Simulation summary

We ran Boltzmann equation in the hybrid HSE06 on aluminum tantalate (space group C2/m) (temperature: 300) and found that its average lattice thermal conductivity at 300 K from the Boltzmann transport equation (HSE06) is 17.63 W/(m K), its smallest principal value of the HSE06 BTE lattice thermal conductivity tensor at 300 K is 14.49 W/(m K), its κ_ph anisotropy ratio (max/min, 300 K, HSE06-BTE) is 1.59, its mean frequency-normalised phonon linewidth at 300 K from HSE06 Boltzmann transport is 1.38 % and its HSE06 BTE fraction of phonon thermal conductivity arising from intermode tunneling at 300 K is 1.76 %. In experiments on it, the thermal conductivity is 3.9 W/(m K) (polycrystal, 94.5% dense, 298 K, laser flash with DSC heat capacity).
We ran r²SCANh on O6 Rh2 Te1 (space group Pnnm) and found that its computed minimum vertical gap between the valence and conduction bands is 1.58 eV, its mass density is 7.41 g/cm³ and its energy relative to competing phases is -62 meV per atom.
When Ag1 Np1 Se2 (space group P21/c) is calculated with r2SCAN meta-GGA, the magnetization M is 1.00 Bohr magnetons per atom.
When CdAlSbSe (space group R3m) is calculated with r²SCAN+rVV10, the computed minimum vertical gap between the valence and conduction bands is 0.89 eV.
We ran r²SCAN+U on Mg1 O10 V5 (space group P1) and found that its formation energy per atom is -2.52 eV atom⁻¹.
When zinc selenide (space group P6222) is calculated with r²SCAN's bands fitted to HSE06's (with spin-orbit coupling), the band gap E_g used in the calculation (HSE06 including spin–orbit interaction, overlap counted as negative) is 1.84 eV.
When Ga1 In2 Na1(221) surface (space group P4/mmm) is calculated with DFT (PBEsol), the γ_surf is 0.43 J/m².
When HfSiO4 (space group I41/amd) is calculated with HSE06 with spin-orbit coupling where it matters, at 300 K, the m*_DOS,e (HSE06) is 9.91 mₑ.